How well do first-principles methods describe SrPd2P2 (I4/mmm)?

Band gap. Measurements give 0 eV (a metal, no gap). Calculations give 0.00 eV with HISS, 0.00 eV with r²SCAN+rVV10, 0.00 eV with DFT-HSE06, 0.00 eV with DFT-PBE, 0.00 eV with DFT-r2SCAN, 0.00 eV with SOGGA, 0.00 eV with PBEsol+DMFT, 0.00 eV with MS2, 0.00 eV with LDA (VWN), 0.00 eV with DFT (LDA), 0.00 eV with optB88-vdW, 0.00 eV with LAK, 0.00 eV with rev-vdW-DF2 and 0.00 eV with DFT-PBEsol.

Volume. In the lab it is 17.48 Å³/atom (diffraction). Calculations give 17.16 Å³/atom with DFT-PBEsol, 16.8 Å³/atom with DFT (LDA), 17.87 Å³/atom with rev-vdW-DF2, 16.91 Å³/atom with SOGGA, 17.15 Å³/atom with PET-OMAD-S (machine-learned potential), 17.64 Å³/atom with DFT-r2SCAN, 18.14 Å³/atom with optB88-vdW, 18.04 Å³/atom with SevenNet-0 (machine-learned potential), 17.92 Å³/atom with DFT-PBE, 17.62 Å³/atom with PET-MAD-S 1.6 (machine-learned potential) and 17.42 Å³/atom with r²SCAN+rVV10.

Lattice constant c. In the lab it is 9.719 Å (diffraction), 9.724 Å (ThCr2Si2 type, X-ray powder diffraction) and 9.691 Å (powder X-ray diffraction). Calculations give 9.778 Å with DFT-r2SCAN and 9.708 Å with DFT-PBEsol.

Superconducting temperature. Measurements give 0.7 K (ThCr2Si2 type). Calculations give 1.2 K with DFT-r2SCAN, 1.4 K with r²SCAN, by Allen and Dynes formula, 1.4 K with r²SCAN, by McMillan's formula, 1.6 K with anisotropic Eliashberg theory in r²SCAN, 0.5 K with isotropic Eliashberg theory in PBEsol, 1.1 K with isotropic Eliashberg theory in r²SCAN and 0.8 K with anisotropic Eliashberg theory in PBEsol.

Electron-phonon coupling. Experiment gives 0.42 (single crystal, by McMillan's formula). Calculations give 0.436 with DFT-PBEsol, 0.53 with DFT-r2SCAN, 0.44 with linear response in PBEsol and 0.52 with linear response in r²SCAN.

Lattice constant a. Measurements give 4.234 Å (powder X-ray diffraction) and 4.241 Å (ThCr2Si2 type, X-ray powder diffraction). Calculations give 4.249 Å with DFT-r2SCAN and 4.204 Å with DFT-PBEsol.

Debye temperature. Experiment gives 302 K (single crystal, calorimetric, relaxation calorimetry). Calculations give 366.8 K with DFT-PBEsol, 357 K with DFT-r2SCAN and 355.7 K with PET-OMAD-S (machine-learned potential).